PBEsol run on PtPd2Bi3 (R-3c), (11-20) surface, 7.4 Å film finished: avg. NN distance r_NN = 2.763 Å, slab thickness between the outermost nuclei = 5.918 Å, minimum atomic pair distance r_min = 2.750 Å
r2SCAN run on SnGeSi6O16 (C2) finished: calculated E_g = 4.73 eV
PBEsol run on HfSSe, freestanding sheet finished: VBM depth below vacuum = 5.68 eV
LDA run on ordered CdAs0.5P1.5 (C2) finished: G_VRH = 28.06 GPa, E_VRH = 71.89 GPa, maximum zone-centre phonon frequency ω_max of the modelled cell = 448.2 cm^-1, mixing enthalpy with respect to I4122 CdAs2 and I4122 CdP2 = 9.494 meV/atom, Hill-averaged Poisson ratio = 0.281, polycrystalline longitudinal elastic wave velocity v_l = 4.314 km/s
revTPSS run on rutile GeO2 (P42/mnm), (001) surface, 4.3 Å film (remark: doubtful: it includes the strain energy of another functional's geometry) finished: surface energy σ = 2.35 J/m^2
LDA run on CaN2 (I4/mmm), P substituting for N, 1 in 16 finished: density of states within about 0.4 eV of the Fermi energy = 0.447 states/eV per atom
PET-MAD-S 1.6+D3(BJ) (machine-learned potential) run on ordered AlP0.2As0.6Sb0.2 (Imm2) finished: Debye temperature derived from elastic moduli = 374.4 K
PBEsol run on PdNi (C2/m), (001) surface, 8.6 Å film finished: avg. NN distance r_NN = 2.494 Å, slab thickness between the outermost nuclei = 7.139 Å, minimum atomic pair distance r_min = 2.454 Å
r²SCAN+rVV10 run on SnO2, (100) film, about 7 Å thick, with S for the outermost O finished: VBM depth below vacuum = 6.42 eV
PBE run on spinel cadmium thioaluminate (Fd-3m) finished: bulk elastic modulus = 80 GPa [experimental value: CdAl2S4 (I-4): bulk modulus = 44.6 GPa (powder, high-pressure X-ray diffraction)]
PBE run on ordered Cd0.5Zn0.5Se0.5S0.5 (I212121) finished: E_form = -0.67 eV per atom
PBEsol run on Mn2FeNi (P4/mmm) finished: polycrystalline longitudinal elastic wave velocity v_l = 6.025 km/s, shear sound speed (polycrystalline) = 3.161 km/s, Debye temperature derived from elastic moduli = 470.0 K
PBEsol run on CuZr2 (C2/m) finished: lattice constant a = 10.47 Å, lattice parameter b = 3.205 Å, c-axis lattice parameter = 8.091 Å, ρ = 7.243 g/cm^3, avg. NN distance r_NN = 2.637 Å, β (conventional cell) = 123.8 degrees
PET-OMAD-S (machine-learned potential) run on In2CS (R3m) finished: volume per atom = 20.6 Å³/atom
PBEsol run on Nb2WMo2 (R-3m), (0001) surface, 13.8 Å film finished: surface energy σ = 3.53 J/m^2
LDA run on TiMo (C2/m) finished: E_form = -0.09 eV per atom